Calculated properties

a photodiode's simulation (drift-diffusion, with HSE06's gap and AMSET on r2SCAN's bands) predicts that ThSn2O6 (Pca21) (wavelength: 248, thickness: 2000, diameter: 80, bias: 5, gap: HSE06, bands: semilocal) has a bandwidth (BW) as a photodiode of 5.01 GHz, a quantum efficiency at a wavelength of 248 nm of 100 %, an efficiency-bandwidth product of 5.01 GHz and a saturation photocurrent per unit area of 512.6 A/cm².
r2SCAN, static, by perturbation theory predicts that NaPS2 (Cc) has a powder-averaged static SHG coefficient of 8.93 pm/V and a max. static d_eff (all polarizations parallel) of 21.05 pm/V.
HSE gives Cs2Mg2O12S3 (P213) a high-frequency dielectric constant of 2.47, a frequency of the lowest-lying optic mode at the zone centre of 52 cm⁻¹ and a maximum zone-center phonon frequency with LO-TO splitting of 1256 cm⁻¹.
r2SCAN+rVV10, quasi-harmonic to first order predicts that BiNa2Rb (Fm-3m) has a direction-averaged linear expansion coefficient α_L(300 K) computed with the r2SCAN functional of 37.7 ppm/K, a Grüneisen γ (300 K, r²SCAN) of 1.62 and an isochoric temperature derivative of pressure at 300 K from r2SCAN of 2.08 MPa/K.
HSE06+D3 predicts that CdCl6Mg2 (P-31m) has a magnetic moment per atom of 0.00 μB/atom.
r2SCAN+rVV10 gives ClF2In2 (I4/mmm) a crystal density of 5.54 g/cm^3, an E_hull (compound itself excluded from the hull) of 148 meV/atom, a cohesive energy per atom of 3.45 eV atom⁻¹ and a N(E_F) of 0.35 per eV per atom.
r²SCAN predicts that the (0001) face of Ga2Li4Ru (R-3m) has an E_surf of 0.51 J m-2.
HSE predicts that HfO6Pt2 (P-31m) has a calculated VBM–CBM gap of 3.29 eV.
r²SCAN predicts that BaAgTeF (P4/nmm) has a V/N of 25.1 Å3/atom.
HSEsol, of the electrons alone, at long wavelengths predicts that AgCl3Hg3 (P4/mmm) has a refractive index anisotropy (Δn) of 1.365 and a refraction index of 2.484.
r2SCAN+rVV10 predicts that NbW5B3 (Ima2) has a magnetic moment per atom of 0.00 μB/atom.
r2SCAN+rVV10 gives Li6Zn5Mo11N22 (P3m1) a lowest principal plasma energy of 0.00 eV, a ratio of the two largest principal plasma energies (smaller/larger) of 1, a solar absorption efficiency of a flat surface of 66 %, a light transmittance τ_v of a layer of thickness 10 nm under daylight illumination of 49 %, a plasmonic FOM (−Re ε/Im ε) at 633 nm of 0.00 and a reflectivity R(λ = 633 nm) of 31 %.
r²SCAN gives Bi6CaS4 (R-3m) a shear modulus of elasticity of 14 GPa and an E of 36 GPa.
Boltzmann equation in the hybrid HSE06 predicts that AlBO3 (P6322) (temperature: 300, grain: 20) has an orientationally averaged κ_ph at T = 300 K from the BTE with HSE06 force constants of 28.36 W/(m·K), a min. principal κ_L (300 K, BTE, HSE06) of 27.83 W/(m·K), a lattice thermal conductivity anisotropy ratio κ_max/κ_min at 300 K (BTE, HSE06) of 1.06, a mean ratio of phonon linewidth to phonon frequency at 300 K from the Boltzmann equation with HSE06 force constants of 0.72 %, a wave-like tunneling fraction of κ_L at 300 K from the Boltzmann transport equation with HSE06 of 1.45 % and a HSE06 mean lattice thermal conductivity κ_lat at 300 K including boundary scattering in 20 nm grains of 11.8 W/(m·K).
PBE0 with 16% exact exchange predicts that CdSe4Zn3 (I-42m) (share: 16) has an E_g (PBE0, α = 16%) of 2.14 eV. In experiments on CdSe4Zn3 (alloy, F-43m), the band gap is 2.46 eV (film, 15 K, photoluminescence).
r²SCAN gives BaLa4O6 (C2/m) a formation energy of -3.27 eV atom⁻¹.
r²SCAN predicts that the (112) surface of MnNiAs (Pnma) has an E_surf of 1.01 J m-2.
r²SCAN predicts that HgCdTe2 (P213) has a V/N of 32.1 Å3/atom.
r²SCAN gives Ti2Co4BeSi (I41/amd) a crystal density of 6.79 g/cm^3, an E_hull (compound itself excluded from the hull) of -3 meV/atom, a cohesive energy per atom of 5.10 eV atom⁻¹ and a N(E_F) of 0.25 per eV per atom.
derived from HSE06, and from the Bethe-Salpeter equation (on r2SCAN's bands, from G0W0's gap), with any spin-orbit correction predicts that cubic pyrochlore Ge2O7Sc2 (gap: G0W0) has a lowest bright exciton energy (incl. any SOC shift) of 5.84 eV.
HSE gives CdGe2Se2 (P-3m1) a calculated VBM–CBM gap of 0.00 eV.
TASK gives InPSSi (Pmn21) a calculated difference between the minimum direct gap and the fundamental gap with the TASK functional of 0.54 eV.
r2SCAN with independent particles and HSE06's gap, where absorption reaches 1 per μm gives GaN3 (I4/mcm) (remark: by direct transitions alone, 0.72 eV above the indirect gap) a threshold energy hν for an absorption coefficient of 1 per micron of 2.01 eV.
HSE06+D3 predicts that CaC2 (P63/mmc) has a formation energy of 0.07 eV atom⁻¹. Experimentally, CaC2 (tetragonal, I4/mmm) has a formation enthalpy of -14.1 kcal/mol.